Simulation summary

CuO2Sn [P4mm, no. 99] | PBE+U | DOS near EF (about ±0.2 eV) 0.460 states/eV per atom | ⟨vF⟩ 3.239 10⁵ m/s
Cu2IN [C2, no. 5], (1 0 0) face, d_slab = 9.3 Å | DFT-PBEsol | specific surface energy 0.34 J/m²
BiSSbTe2 [C2/m, no. 12], (0 1 0) face, d_slab = 8.4 Å | DFT-PBE | VBM depth below vacuum 4.98 eV
Pb3Se2Te [P21/m], (010) surface, 6.6 Å film | DFT-PBEsol | electron affinity (EA) 4.09 eV
CdMn3Te4 [P-3m1, no. 164], (10-10) face, d_slab = 3.7 Å | RPBE (remark: not the ground state) | total magnetic moment per atom 1.56 μB per atom
Cs2HgO2 [I4/mmm, no. 139], (1 1 0) face, d_slab = 9.6 Å | DFT-PBE | VBM depth below vacuum 3.63 eV
CdSnTe3 [R3m, no. 160] | r2SCAN+D3(BJ) | DOS near EF (about ±0.4 eV) 0.500 states/eV per atom
CrFe2, (10-10)-oriented slab, t_film ≈ 10 Å, surface ∥ parent {211}_cubic | DFT-PBE (remark: doubtful) | DOS near EF (about ±0.2 eV) 1.026 states/eV per atom | spin polarization ratio near the Fermi energy 5.71 % | maximum local spin moment 2.532 Bohr magnetons
As2Pd2Sr [I4/mmm, no. 139], (1 0 0) face, d_slab = 6.5 Å | SevenNet-0 (machine-learned potential) | specific surface energy 0.51 J/m²
TiN [I4/mmm], neutral Ti vacancy, under -4.5% of biaxial strain in the (001) plane, 32-atom cell, N-rich | DFT-PBEsol (remark: doubtful: it includes the strain energy of another functional's geometry) | defect formation enthalpy ΔHf -0.72 eV
ordered Hf0.5Ti0.5GeSi [F222, no. 22] | PBE+SOC | DOS near EF (about ±0.4 eV) 0.355 states/eV per atom
Se4TaV [Cmmm, no. 65], (1 0 0) face, d_slab = 8.7 Å | WC | total magnetic moment per atom 0.30 μB per atom
ordered Hf0.25Zr0.25Ti0.5O2 [P2, no. 3], Hf_Ti^× (site 1 of 2), 24-atom supercell, elemental reference states | DFT-r2SCAN (remark: doubtful) | defect formation enthalpy ΔHf -1.04 eV
tetrataenite (FeNi), (1 1 0) face, d_slab = 8.7 Å | PET-OMat-S (machine-learned potential) | specific surface energy 2.48 J/m²
InNTiZr [P-6m2, no. 187], In_Ti^×, 32-atom supercell, elemental reference states | SevenNet-l3i5 (machine-learned potential) | defect formation enthalpy ΔHf 2.91 eV
HfSTe [P3m1, no. 156] | DFT-PBEsol | DOS near EF (about ±0.4 eV) 0.248 states/eV per atom
CuPt-ordered InAlP2 [R3m], (11-20) surface, 8.1 Å film | PBE+D3(BJ) (remark: doubtful: it includes the strain energy of another functional's geometry) | specific surface energy 0.90 J/m²
Pb5Sb [R32], neutral Pb-on-Sb antisite, 24-atom cell | DFT-PBEsol | DOS near EF (about ±0.4 eV) 0.546 states/eV per atom
CrTe4Ti [C2/m, no. 12], two-dimensional crystal, 2-layer | rev-vdW-DF2 | mean NN distance 2.712 Å | thickness t measured between outermost atomic centres 10.15 Å | average layer spacing d_avg 6.656 Å
SSb2SeTe [R3m, no. 160], Si_Sb (3-fold site), 1 of 14 replaced | PBE+D3(BJ) | substitutional energy 0.27 eV
Hf4N3 [I4/mmm, no. 139], (1 0 0) face, d_slab = 9.0 Å | DFT-PBEsol | E_vac − EF 2.86 eV
TaVN2 [P-6m2] | DFT-PBEsol | cell volume per atom 9.6 Å³ per atom
CNTaTi [R3m, no. 160] | optB86b-vdW | DOS near EF (about ±0.2 eV) 0.331 states/eV per atom | ⟨vF⟩ 6.752 10⁵ m/s
1T-titanium diselenide [P-3m1, no. 164], two-dimensional crystal, 4-layer | DFT-PBEsol | calculated electronic band gap 0.00 eV [measured: TiSe2 (normal phase, 2 trilayers, P-3m1): band gap = 0.05 eV (few layers, film, 2 layers, 300 K, ARPES lineshape fitting)]
Cd3SSe2 [Imm2, no. 44], (0 1 0) face, d_slab = 6.4 Å | DFT-PBE | specific surface energy 0.31 J/m²
alpha-quartz SiO2 [P3221] | DFT-r2SCAN | cell volume per atom 12.6 Å³ per atom [measured: volume = 12.54 Å³/atom (diffraction)]
ordered MoS1.5Se0.5 [Pm, no. 6], two-dimensional crystal, 2-layer | rev-vdW-DF2 | calculated minimum vertical band gap 1.367 eV
In2Ru [Fddd, no. 70] | DFT-PBEsol | a-axis lattice constant 5.187 Å | unit-cell edge length b 8.787 Å | cell parameter along the c axis 9.463 Å
Ag2BaS4Ti [I222, no. 23], Ti_Ag^×, cell size N_atoms = 32 | DFT (LDA) (remark: doubtful: the moment doesn't fit the electron count, so bands are partly filled on this k-mesh) | net magnetic moment of the simulation cell (spin only) 2.838 Bohr magnetons | maximum local spin moment 0.898 Bohr magnetons
H2LaO2Y [P4/nmm, no. 129] | vdW-DF-cx (remark: doubtful: it includes the strain energy of another functional's geometry) | formation energy per atom -2.41 eV atom⁻¹
Ge2Sc2Te5 [P-3m1, no. 164], V_Te^× (next to 3 Ge and 3 Sc), 36-atom supercell, elemental reference states | DFT (LDA) (remark: doubtful: it includes the strain energy of another functional's geometry) | defect formation enthalpy ΔHf 2.73 eV
hexagonal sodium bismuthide [P6_3/mmc, no. 194], (0001) face, d_slab = 4.8 Å | DFT-PBEsol | electron affinity (EA) 2.60 eV